Computed values

[PBE] bcc iron in #229, Ti substitutional (Ti_Fe), on 1 of 32 sublattice sites (remark: doubtful): substitution energy = -0.75 eV
[PBE+D3(BJ)] Bi₃Se₄ in #166, neutral N in an interstitial position (Nᵢ), supercell of 28 atoms: near-Fermi-level density of states (DOS, window half-width ≈ 0.4 eV) = 0.277 states/eV per atom
[PBE] V₄GeS₈ in #119, neutral vanadium monovacancy (v_V), 26-atom supercell, elemental reference states: defect formation energy = 2.89 eV
[r²SCAN] BSb in F-43m, (110) surface, 9.2 Å film: ⟨dNN⟩ = 2.242 Å, height difference between the highest and lowest nuclei in the film = 7.849 Å, shortest interatomic distance d_min = 2.209 Å
[PET-OMAD-S (machine-learned potential)] Zr3Ti2C5 in C2/m: volume per atom = 11.6 Å^3/atom
[rSCAN] ordered Ta₀.₇₅Nb₀.₂₅N in #5: mixing energy relative to NbN and TaN in the I41md structure = -1.982 meV atom⁻¹
[LDA] cadmium thiogallate in #40: hole eff. mass (directional harmonic avg.) = 0.510 m0; vs experiment: CdGa2S4 (I-4): hole mass = 0.59 m_e (single crystal, 10 K, analysis of measured exciton spectra)
[HSE06@PBE] Bi₃SbSeTe₅ in #6: calculated energy band gap = 0.52 eV
[PET-OMAD-S (machine-learned potential)] TaNbN in #156, (112̄0) facet, 7.7 Å slab: γ_surf = 2.78 J m⁻²
[PBE] ordered Sn₀.₅Ge₀.₅O₂ in #65, vanadium incorporated on the Ge sublattice, on 1 of 4 sublattice sites (remark: doubtful): calculated largest gap near EF = 0.727 eV
[PBE+D3(BJ)] In₃Al₂GaSe₆ in #8: calculated energy band gap = 1.03 eV
[r²SCAN] C2Si in P3m1, (11-20) surface, 5.9 Å film: ⟨dNN⟩ = 1.614 Å, height difference between the highest and lowest nuclei in the film = 4.901 Å, shortest interatomic distance d_min = 1.397 Å
[PBE] WSiGe in #59, (010) facet, 4.0 Å slab: electron work function = 4.51 eV
[PBEsol] YSc₄N₅ in #139, (110) facet, 9.1 Å slab: electron work function = 3.31 eV
[r²SCAN] tungsten dioxide in #14: near-Fermi-level density of states (DOS, window half-width ≈ 0.4 eV) = 0.179 states/eV per atom
[PBE] gallium selenide in #194, (112̄0) facet, 9.6 Å slab (remark: doubtful): near-Fermi-level density of states (DOS, window half-width ≈ 0.4 eV) = 0.312 states/eV per atom
[PBEsol] Hf₄CN₃ in #12, (010) facet, 8.0 Å slab: electron work function = 3.36 eV
[PBE] YGa2 in P6/mmm, (11-20) surface, 4.2 Å film: γ_surf = 1.15 J m⁻²
[PBE] 1T-Li₂MnO₂, (0001) facet, 5.2 Å slab: magnetic moment = 1.00 Bohr magnetons per atom
[r²SCAN] L12 Ni₃Pt in #221: magnetic moment = 0.66 Bohr magnetons per atom; vs experiment: saturation moment per atom = 0.38 μB (Cu3Au type (L1_2), ordered, annealed, ordered; extrapolated to 0 K)
[PBEsol] Rh₃Si₂ in #164, (0001) facet, 5.0 Å slab: ⟨dNN⟩ = 2.383 Å, height difference between the highest and lowest nuclei in the film = 3.073 Å, shortest interatomic distance d_min = 2.360 Å
[LDA] ordered Si₀.₅Ge₀.₂₅Sn₀.₂₅ in #115, biaxially strained by +0.75% in the (001) plane: calculated energy separation between the highest filled and lowest empty states = 0.000 eV
[PBE0+D3(BJ)] indium(III) oxide in #12, (100) facet, 6.4 Å slab: calculated energy band gap = 3.19 eV; vs experiment: bulk In2O3 (cubic, Ia-3): band gap = 2.8 eV (direct)
[LDA] ordered HgSe₀.₂₅Te₀.₇₅ in #160, neutral Hg self-interstitial (Hgᵢ), supercell of 32 atoms: total spin magnetic moment of the cell = 0.000 Bohr magnetons, max. atomic spin moment ms = 0.000 Bohr magnetons
[MACE-MPA-0 (machine-learned potential)] dibarium nitride in #166: volume per atom = 35.9 Å^3/atom; vs experiment: volume = 35.03 Å³/atom (293 K, diffraction)
[AM05] K2RhF6, (10-10) film, about 10 Å thick, with Rb for the outermost K: max. atomic spin moment ms = 0.644 Bohr magnetons
[PW91] ZrSnS₄ in #74 (remark: doubtful: the gap is so narrow that the bands may be inverted): hole eff. mass (directional harmonic avg.) = 0.681 m0
[PBE] Mg₂ZnO₃ in #139, (001) facet, 6.3 Å slab (remark: doubtful: it includes the strain energy of another functional's geometry): γ_surf = 0.81 J m⁻²
[PBE] HfTaN2 in P-6m2, (11-20) surface, 6.1 Å film: electron work function = 4.02 eV
[HSE06] AlNO4 in P21: calculated energy band gap = 7.53 eV
[r2SCAN+rVV10] Sc₂GaBAl₄N₈ in #119 (remark: doubtful: it includes the strain energy of another functional's geometry): mixing energy relative to ScGaAl₂N₄ and ScBAl₂N₄ in the P4̄2m structure = 35.43 meV atom⁻¹
[revTPSS] B2 RuTi in Pm-3m: near-Fermi-level density of states (DOS, window half-width ≈ 0.4 eV) = 0.273 states/eV per atom